Calculated properties

Cd$_{3}$MgZn$_{2}$Te$_{6}$ [P31m]; DFT-LDA (remark: doubtful: it includes the strain energy of another functional's geometry); mixing energy relative to CdZnTe$_{2}$ and CdMgTe$_{2}$ in the P3m1 structure: -1.295 meV atom⁻¹
CsCNO [Pnma], (010) slab, 9.6 Å film; PBE+D4; theoretical band gap: 4.44 eV
YTi$_{2}$S$_{4}$I [P4/mmm], (101) slab, 8.3 Å film; DFT (PBEsol); ⟨d$_{NN}$⟩: 2.412 Å; distance between the top and bottom atomic planes of the slab: 6.325 Å; minimum interatomic distance: 2.272 Å
Li$_{3}$Ga$_{2}$AlS$_{5}$O [Cm]; SevenNet-0 (machine-learned potential); polycrystalline transverse sound velocity: 2.962 km s⁻¹; Θ$_{D}$ (elastic): 391.0 K
WCu$_{5}$ [P6$_{3}$22]; DFT (PBEsol); volume: 12.2 Å³ per atom
ordered Zr$_{0.5}$Ti$_{0.5}$Si$_{2}$ [Pmmn]; r2SCAN meta-GGA; N(E) within ~0.4 eV of E$_{F}$: 0.233 states/eV per atom
Ti$_{3}$Sn [Cmcm], (001) slab, 4.7 Å film; DFT (PBE); work function Φ: 4.23 eV
Ca$_{4}$F$_{6}$BrCl [Pm]; PET-MAD-S 1.6 (machine-learned potential); compression modulus: 45 GPa
ordered Ge$_{0.875}$Si$_{0.125}$ [C2/m]; MACE-MPA-0 (machine-learned potential); E$_{form}$: 0.00 eV/atom
InAlPAs [P3m1], (11-20) slab, 8.2 Å film; HSE06@PBE; theoretical band gap: 2.08 eV
GaAl$_{2}$As$_{3}$ [Cm], neutral missing As atom (VAs) (site 1 of 6), 36-atom cell, from the pure elements; PET-OMat-S (machine-learned potential); formation energy E$_{f}$: 3.50 eV
TiH [Fm-3m], Hf substituting for Ti, 1 in 16; r2SCAN meta-GGA; N(E) within ~0.4 eV of E$_{F}$: 0.747 states/eV per atom
SiS$_{2}$ [P4$_{2}$/nmc], ultrathin sheet, 1 layer; r2SCAN+D3(BJ); ionization potential: 5.84 eV
LiFeI$_{4}$ [C2/m], ultrathin sheet, 1 layer; SevenNet-l3i5 (machine-learned potential) (remark: doubtful: it includes the strain energy of another functional's geometry); E$_{form}$: -0.54 eV/atom
baddeleyite-type HfO$_{2}$, (010) slab, 5.2 Å film; DFT (PBE); ⟨d$_{NN}$⟩: 1.981 Å; distance between the top and bottom atomic planes of the slab: 4.149 Å; minimum interatomic distance: 1.935 Å
Zr$_{4}$CN$_{3}$ [C2/m], (010) slab, 6.5 Å film; r2SCAN meta-GGA; work function Φ: 2.95 eV
BaTeS$_{2}$ [P-42$_{1}$m], (100) slab, 14.4 Å film; DFT (PBEsol); ionization potential: 5.23 eV
WSBr [F-43m], (001) surface, 5.0 Å film; DFT (PBE); surface formation energy: 0.27 J/m²
monoclinic As$_{2}$Te$_{3}$, ultrathin sheet, 1 layer; r2SCAN+D3(BJ); ionization potential: 4.82 eV
delafossite CuInO$_{2}$, (10-10) slab, 5.7 Å film; PBE+D3; surface formation energy: 1.53 J/m²
InAlNSb [P3m1]; WC; N(E) within ~0.2 eV of E$_{F}$: 0.230 states/eV per atom
In$_{3}$Al$_{2}$P$_{2}$As$_{3}$ [Cm]; PBE0; theoretical band gap: 2.02 eV
SnSiO4 [Pmn21], (100) surface, 9.0 Å film; RPBE; ionization potential: 6.01 eV
ThNi$_{2}$B$_{2}$C [I4/mmm], Co-on-Ni substitution (CoNi), 1 in 10; r2SCAN+rVV10; energy of substitution: 0.27 eV
ZnTe, (110) slab, 6.4 Å film; DFT-LDA; ⟨d$_{NN}$⟩: 2.547 Å; distance between the top and bottom atomic planes of the slab: 4.572 Å; minimum interatomic distance: 2.533 Å
AlB2-type NbB$_{2}$ [P6/mmm], neutral N in an interstitial position ($\mathrm{N_{i}}$), 24-atom cell; SCAN; N(E) within ~0.4 eV of E$_{F}$: 0.294 states/eV per atom
ordered Ga$_{0.2}$Al$_{0.8}$As [Cm], (010) slab, 6.0 Å film; HSE06@PBE; theoretical band gap: 1.04 eV
Na4IrO4 [I4/m], (001) surface, 9.5 Å film; DFT (PBE); work function Φ: 3.35 eV
ordered CoGe$_{0.5}$Si$_{0.5}$ [P2$_{1}$], (001) slab, 8.9 Å film; MACE-MPA-0 (machine-learned potential); surface formation energy: 1.73 J/m²
NbRu$_{3}$Al$_{2}$ [P-3m1], (10-10) slab, 11.3 Å film; PET-MAD-S 1.6 (machine-learned potential); surface formation energy: 2.93 J/m²
Sn$_{4}$SSe$_{2}$Te [Pm], ultrathin sheet, 2 layers; rev-vdW-DF2 (remark: doubtful); ionization potential: 4.63 eV
2H-WSSe [P63mc], sheet, 1 layer; r2SCAN meta-GGA; theoretical minimum vertical band gap: 1.936 eV [experiment: WSSe (alloy, P63/mmc): optical gap 1.77 eV (1 layer, micro-photoluminescence peak)]